When LiNb2O5(OH) in #1 is calculated with r²SCAN+rVV10, the volume is 10.6 Å³ per atom.
We ran DFT (PBE) on ordered KI0.75Br0.25 in #221 and found that its volume is 44.4 Å³ per atom.
When K2NiBr3Cl in #71 is calculated with r²SCAN+rVV10, the volume is 27.8 Å³ per atom.
As measured, LaAu2Si2 (I4/mmm) has a volume of 19.15 Å³/atom (diffraction). We ran DFT (r2SCAN) on LaAu2Si2 (lanthanum gold silicide) in #139 and found that its volume is 19.6 Å³ per atom.
When Rb6NaSbTe in #44 is calculated with DFT (r2SCAN), the volume is 60.0 Å³ per atom.
We ran r²SCAN+rVV10 on MgIn2Se4 (magnesium indium selenide) in #12 and found that its volume is 27.3 Å³ per atom.
When Cs3Sn2I2Cl5 in #139 is calculated with hybrid DFT (HSE06), the volume is 40.0 Å³ per atom.
When VPO4·H2O in #15 is calculated with r²SCAN+U+rVV10, the volume is 9.6 Å³ per atom.
We ran DFT (r2SCAN) on BaPd4PtAs3 (barium palladium platinum arsenide) in #63 and found that its volume is 19.0 Å³ per atom.
We ran DFT (r2SCAN) on Y2Ni2Ir2P3 (yttrium nickel iridium phosphide) in #119 and found that its volume is 15.8 Å³ per atom.
We ran r²SCAN+rVV10 on TlScSb2O8 in #44 and found that its volume is 12.3 Å³ per atom.
When GdAgTl6 intermetallic in #225 is calculated with DFT (r2SCAN), the volume is 26.8 Å³ per atom.
We ran DFT (r2SCAN) on MgPd5Bi intermetallic in #123 and found that its volume is 17.4 Å³ per atom.
When KMnO4 (Pnma) is measured, the volume is 16.20 Å³/atom (diffraction). When KMnO4 (potassium manganese oxide) in #88 (NM calculation) is calculated with DFT (PBE), the volume is 17.2 Å³ per atom.
When RbAgBrCl2 in #87 is calculated with HSEsol, the volume is 27.4 Å³ per atom.
We ran DFT (r2SCAN) on NaCo2CrS4 (sodium cobalt chromium sulfide) in #156 and found that its volume is 17.9 Å³ per atom.
We ran DFT (PBE) on LiCu3O2 (lithium copper oxide) in #72 and found that its volume is 11.4 Å³ per atom.
When NaPuBi2 in P4/mmm is calculated with hybrid DFT (HSE06), the volume is 29.5 Å³ per atom.
When Zr4Sb5 in P63/mcm is calculated with r²SCAN+rVV10, the volume is 23.1 Å³ per atom.
When CrIrSbO6 in #113 is calculated with DFT (r2SCAN), the volume is 10.8 Å³ per atom.
When Gd(OH)2Br in P21/m is calculated with r²SCAN+rVV10, the volume is 12.7 Å³ per atom.
When RuBi4Br2 (ruthenium bismuth bromide) in #87 is calculated with DFT (PBE), the volume is 36.4 Å³ per atom.
We ran DFT (r2SCAN) on Ba2LaInSe5 (barium lanthanum indium selenide) in #36 and found that its volume is 31.7 Å³ per atom.
When KErBr4 (potassium erbium bromide) in #13 is calculated with DFT (r2SCAN), the volume is 37.0 Å³ per atom.